Li6Be3(BO3)4 (P-1): calculated and measured properties

### Volume
| source | value | notes |
|---|---|---|
| r²SCAN | 8.53 Å³/atom | calculated |
| expt. | 8.62 Å³/atom | 293 K, diffraction |